FeHC5O4 (C2/m): theory against experiment

### Volume
| source | value | notes |
|---|---|---|
| DFT-r2SCAN | 10.11 Å³/atom | calculated |
| expt. | 10.33 Å³/atom | 293 K, diffraction |